Computed values

Formula	Space group	Case	Functional	Remark	Result	experiment
AuAg4CuSn4	Pm	biaxial ε∥ = -2%, (001) plane	DFT-PBEsol	-	volume 20.5 Å3/atom	-
alpha-CF4	C2/c	at 2 GPa	HSE06+D3	-	conduction-band effective mass 0.65 mₑ	-
ordered Ba1.5Sr0.5PbO3	P-3m1	-	SevenNet-0 (machine-learned potential)	-	lowest optical phonon frequency at Γ (imaginary shown as negative) -133.6 1/cm	-
HfSc3Zn8	P3m1	-	DFT-PBEsol	-	volume 16.1 Å3/atom	-
FeNiSe4	P21/c	-	DFT-HSE06	doubtful	calculated band gap 0.84 eV	-
AsOF	Cc	at 8 GPa	HSE06+D3	-	largest F–ligand distance in the first coordination shell 1.799 Å; relative change in volume ΔV/V0 -26.03 %	-
Cu3PSe4	I-42m	-	vdW-DF3-opt1	-	volume 20.3 Å3/atom	Cu3PSe4 (Pmn21): volume 20.39 Å³/atom (diffraction)
CrTaN2	Cm	-	DFT-PBEsol	-	mean distance d_avg of the 6 nearest atoms from the Ta site 2.183 Å	-
CuSn2Sb3	Cc	at 1 GPa	DFT-r2SCAN	-	largest Sb–ligand distance in the first coordination shell 2.856 Å; relative change in volume ΔV/V0 -1.925 %	-
Cs3TaSe4	I-42m	-	DFT-PBEsol	-	enthalpy of formation -1.03 eV per atom	-
ScZrP2	Imma	-	MS-B86bl	doubtful: it includes the strain energy of another functional's geometry	relative energy E_rel (reference: R-3m ordering) 0.254 meV/atom	-
ordered InSn0.5Ge0.5Se2	P2/m	-	PET-OMat-S (machine-learned potential)	-	enthalpy of formation -0.37 eV per atom	-
Fe5Pt4Ni	Pmmm	-	DFT-PBEsol	doubtful	magneto-crystalline anisotropy energy per atom (positive values indicate an easy axis) -0.346 meV/atom; Ku -4.283 MJ/m³	-
ordered PtS0.2Se0.8Te	P3m1	biaxial ε∥ = +1%, (0001) plane	rev-vdW-DF2	-	N(E) within ~0.4 eV of EF 0.380 states/eV per atom; strain-induced change in total energy 2.225 meV/atom; avg. in-plane stress (+ = tension) 1.602 GPa	-
TaTi3	I4/mmm	-	EAM (force field)	-	arithmetic mean of the Voigt and Reuss shear moduli 20.23 GPa; Young's modulus (Voigt–Reuss–Hill average) 57.15 GPa; elastic stiffness constant C11 108.5 GPa; elastic stiffness constant C12 108.0 GPa; elastic stiffness constant C13 106.9 GPa; elastic stiffness constant C33 119.5 GPa	-
C38H22	P2_1/c	-	TASK	-	calculated min. direct gap 1.647 eV	-
Cs2Rh2NiS4	Cmme	biaxial ε∥ = -2.4%, (001) plane	TASK	-	calculated min. direct gap 0.458 eV	-
Pb3S2Br2	C2/m	-	DFT-PBEsol	-	transverse sound velocity vt of the polycrystalline aggregate 1.042 km/s; Debye characteristic temperature from elastic data 109.8 K	-
Mg3AsCl3	Pm	-	DFT (LDA)	-	hole effective mass mh* harmonically averaged over directions 0.466 mₑ	-
Nb3ReS6Se2	Imm2	-	HSE06+D3(BJ)	-	calculated band gap 0.00 eV	-
MgSc2Se2Te2	C2	at the lattice parameters of MgAl2Se2Te2	PET-MAD-S 1.6 (machine-learned potential)	-	arithmetic mean of the Voigt and Reuss shear moduli 7.26 GPa; Young's modulus (Voigt–Reuss–Hill average) 20.51 GPa; ν (Hill average) 0.413; isotropic aggregate VP 3.377 km/s; transverse sound velocity vt of the polycrystalline aggregate 1.299 km/s; Debye characteristic temperature from elastic data 142.6 K	-
Ti4RuAu	P4/mmm	+3.6% uniaxial strain along [001], other dimensions held	DFT-r2SCAN	-	N(E) within ~0.2 eV of EF 0.544 states/eV per atom; σ_uniaxial (tensile > 0) 6.738 GPa	-
CdZn5S5Se	P3m1	-	DFT-HSE06	-	calculated band gap 2.58 eV	-
CoSn2	I4/mcm	-	rVV10	-	N(E) within ~0.2 eV of EF 0.508 states/eV per atom	-
Ca3Ag2Al	P4/mmm	-	DFT (LDA)	-	enthalpy of formation -0.30 eV per atom	-
Y2SnGeO7	Cm	-	r2SCANh	-	calculated band gap 5.03 eV	-
MgIn2S4	R-3m	-	rev-vdW-DF2	-	enthalpy of formation -0.93 eV per atom	-
SrPb5Te6	C2/m	-	LAK	doubtful: it includes the strain energy of another functional's geometry	enthalpy of formation -0.69 eV per atom	-
Al2SSe2	I4_1md	at 1 GPa	M06	-	calculated min. direct gap 4.192 eV	-
Cu8Pb	I4/mmm	-	DFT-r2SCAN	-	mass per unit volume 10.10 g/cm^3; mean NN distance 2.491 Å; lattice parameter a 7.900 Å; lattice constant c 3.771 Å; mean distance d_avg of the 12 nearest atoms from the Pb site 2.738 Å	-
Zr2CrAg	P4/mmm	biaxial ε∥ = +1%, (001) plane	vdW-DF-cx	-	N(E) within ~0.2 eV of EF 1.067 states/eV per atom; Fermi velocity averaged over the Fermi surface 2.919 10⁵ m/s	-
La2Rh3Al	R-3m	-	DFT-r2SCAN	-	enthalpy of formation -0.89 eV per atom	-